First-principles data

SevenNet-l3i5 (machine-learned potential) gives CoFe2Ga in Fm-3m a formation enthalpy of -0.1 eV/atom.

LDA gives PtSe2Te2V in P3m1 (remark: doubtful: it includes the strain energy of another functional's geometry) a formation enthalpy of -0.4 eV/atom.

BLYP gives vacancy-ordered double perovskite Cl6Rb2Sn a formation enthalpy of -1.6 eV/atom. In the lab, it shows a formation enthalpy of -1529 kJ/mol (powder, 298 K, solution calorimetry).

PBE predicts that AlSn2 in I4/mmm has a formation enthalpy of 0.1 eV/atom.

MACE-MPA-0+D3(BJ) (machine-learned potential) gives a two-dimensional crystal of ordered W0.5Mo0.5Se2 a formation enthalpy of -0.6 eV/atom.

revTPSS predicts that Co4Mn5Ni in P4/mmm (remark: doubtful: it includes the strain energy of another functional's geometry) has a formation enthalpy of -0.1 eV/atom.

PET-OMat-S (machine-learned potential) gives MoP in P63/mmc (started as wurtzite) a formation enthalpy of -0.1 eV/atom.

RPBE gives WMoSeTe3 in P-3m1 (remark: doubtful: it includes the strain energy of another functional's geometry) a formation enthalpy of -0.1 eV/atom.

PBEsol gives CoMo2Ni in Pmmm (remark: doubtful: it includes the strain energy of another functional's geometry) a formation enthalpy of 0.0 eV/atom.

PBE predicts that Ag4AuCuSn2 in Amm2 (remark: doubtful: it includes the strain energy of another functional's geometry) has a formation enthalpy of 0.0 eV/atom.

PBEsol gives rock-salt PbTe in Fm-3m a formation enthalpy of -0.4 eV/atom. Measurements on it find a formation enthalpy of -73.2 kJ/mol (B1, 298 K).

PBEsol gives H2Mg2O5Sn in Imm2 a formation enthalpy of -1.8 eV/atom.